Calculated properties

Q: What does SevenNet-l3i5 (machine-learned potential) give for the magnesium mercury zinc selenide Mg2HgZn3Se6 (space group P3m1, #156)?
A: The bulk modulus B is 48 GPa.

Q: What does r²SCAN give for TaAgCo2 intermetallic (space group P4/mmm, #123)?
A: The density is 12.28 g cm⁻³, the mean nearest-neighbor separation is 2.577 angstrom, the unit-cell parameter a is 3.059 angstrom, the unit-cell parameter c is 5.877 angstrom and the ⟨d⟩ from the Co site to its 12 NNs is 2.731 angstrom.

Task: estimate the GGA-PBEsol result for ordered Cd0.2Zn0.8S0.2Te0.8 (space group I-4, #82) (remark: doubtful).
Answer: orientationally averaged electronic relative permittivity ε_r,∞ 8.712 and long-wavelength refractive index n_∞ averaged over polarisation directions 2.952

Task: estimate the LDA result for ordered Mg2Ge0.5Si0.5O4 (space group P3m1, #156).
Answer: volume per atom 10 Å³/atom

In the lab, SrIn2O4 (Pnma) shows a volume of 13.10 Å³/atom (diffraction).
Task: estimate the GGA-PBEsol result for the strontium indium oxide SrIn2O4 (space group Pnma, #62).
Answer: volume per atom 13 Å³/atom

Task: estimate the r²SCAN result for Zr2N2Se (space group P6_3/mmc, #194) (remark: without LO-TO splitting).
Answer: highest phonon wavenumber at q = 0 (without LO–TO splitting) 647 1/cm

Experimentally, MnSe (P63mc) has a volume of 24.70 Å³/atom (diffraction).
Q: What does SevenNet-0 (machine-learned potential) give for the manganese selenide MnSe (space group I-4m2, #119) (remark: doubtful)?
A: The volume per atom is 26 Å³/atom.

Task: estimate the LDA result for ordered Mg0.5Zn0.5O (space group I-42d, #122).
Answer: volume per atom 12 Å³/atom

Q: What does GGA-PBEsol give for the sodium actinium yttrium sulfide Na2AcYS4 (space group P2/m, #10) (pressurized to 3 GPa)?
A: The calculated band-gap energy is 2.2 eV.

Q: What does r²SCAN give for Hf5GeN8 (space group R-3m)?
A: The directional harmonic mean hole mass ⟨1/m_h*⟩⁻¹ is 0.630 m_e, the maximum zone-centre vibrational frequency of the computational cell is 834.2 1/cm and the energy of mixing ΔE_mix (reference states: Ge3N4 and Hf3N4, both in space group Fd-3m) is 110.8 meV/atom.

Q: What does optB88-vdW give for Al4CN2O (space group I-42m, #121) (pressurized to 6 GPa)?
A: The calculated minimum direct energy gap is 2.591 eV.

Task: estimate the GGA-PBEsol result for the indium gallium aluminum antimonide InGaAlSb3 (space group Pmm2, #25).
Answer: bulk modulus B 49 GPa

Task: estimate the PET-OMat-S (machine-learned potential) result for EuSnSeTe (space group R-3m, #166).
Answer: bulk modulus B 40 GPa

Q: What does GFN1-xTB (tight binding) give for CSi3 (space group P-6m2, #187) (+1.5% biaxial strain parallel to (0001)) (remark: without LO-TO splitting)?
A: The highest phonon wavenumber at q = 0 (without LO–TO splitting) is 673 1/cm.

Task: estimate the HSE result for antiperovskite La3CSn.
Answer: calculated band-gap energy 0.0 eV

Task: estimate the r²SCAN+D3(BJ) result for PtF2Br2 (space group Cmmm, #65).
Answer: calculated band-gap energy 0.5 eV